{"compound": "Tl2PdClBr3", "space_group": "Amm2", "method": "SCAN+rVV10", "volume per atom [Å3/atom]": 32.3}
{"compound": "CsAuHgTe2", "space_group": "Cmme", "method": "r2SCAN+D3(BJ)-ATM", "volume per atom [Å3/atom]": 36.8}
{"compound": "TaRu2Pt", "space_group": "I-4m2", "method": "DFT-r2SCAN", "volume per atom [Å3/atom]": 14.8}
{"compound": "AgAlSe2", "space_group": "P3m1", "system": "+0.75% [1-100] uniaxial strain", "method": "CHGNet 0.3.0 (machine-learned potential)", "volume per atom [Å3/atom]": 22.2, "experiment": "unstrained AgAlSe2 (I-42d): volume 23.83 Å³/atom (diffraction)"}
{"compound": "Ti3Cu4", "space_group": "I4/mmm", "system": "-1% [001] uniaxial strain", "method": "DFT-PBEsol", "volume per atom [Å3/atom]": 13.4, "experiment": "unstrained Ti3Cu4 (I4/mmm): volume 13.86 Å³/atom (diffraction)"}
{"compound": "MgZrIrNi", "space_group": "F-43m", "method": "SevenNet-l3i5 (machine-learned potential)", "volume per atom [Å3/atom]": 16.2}
{"compound": "Ba2GeO4", "space_group": "Ama2", "method": "rigid-ion Morse (force field)", "volume per atom [Å3/atom]": 18.7}
{"compound": "Mg3ZnO4", "space_group": "Cmmm", "system": "pressurized to 4 GPa", "method": "MS-B86bl", "volume per atom [Å3/atom]": 9.5}
{"compound": "BaPbBO3Br", "space_group": "P3", "system": "-2.4% (0001) biaxial strain", "method": "r2SCAN-L", "volume per atom [Å3/atom]": 22.4}
{"compound": "MgB2C2", "space_group": "I4/mcm", "method": "DFT-PBEsol", "volume per atom [Å3/atom]": 9.0}
{"compound": "WPt2", "space_group": "Cmcm", "method": "SevenNet-0 (machine-learned potential)", "volume per atom [Å3/atom]": 15.6}
{"compound": "LaAgSeS", "space_group": "P3m1", "method": "DFT-HSE06", "volume per atom [Å3/atom]": 27.5}